Calculations on monoclinic Ge2Sb2Se5 in No. 8 (+1.5% axial strain in the [100] direction) with r²SCAN yield a lattice parameter a of 12.92 Å and a unit cell dimension b of 5.706 Å.
Calculations on B2O3-I (+3% axial strain in the [0001] direction) with PBEsol yield a volume per atom of 9.4 Å³/atom. As measured, unstrained B2O3 (P3121) has a volume of 9.05 Å³/atom (diffraction).
With PBEsol, we obtain for orthorhombic Cu2CdSnSeTe3 in No. 40 a volume per atom of 28.1 Å³/atom.
Calculations on tetragonal SrIr4P3 in No. 123 with PET-OMat-S (machine-learned potential) yield a volume per atom of 17.3 Å³/atom.
Calculations on Na2O in Fd-3m (+1% biaxial strain in the (111) plane) with r2SCAN+D3(BJ)-ATM yield a volume per atom of 40.8 Å³/atom. Experiment gives unstrained Na2O (Fm-3m) a volume of 14.25 Å³/atom (diffraction).
With r²SCAN, we obtain for MnB4 in Pnnm (+0.75% uniaxial strain along [100]) a reflectance (589 nm) of 39.70 %, a real refractive index (589 nm) of 3.831, an imaginary refractive index (589 nm) of 1.440, a real refractive index (193 nm) of 2.096 and an imaginary refractive index (193 nm) of 1.929.
Calculations on hexagonal BaMgSi in No. 194 with HSE06 yield an electronic density of states near the Fermi level (within about 0.2 eV) of 0.025 states/eV per atom.
Calculations on orthorhombic AlB4N5 in No. 44 with PBEsol yield a volume per atom of 6.7 Å³/atom.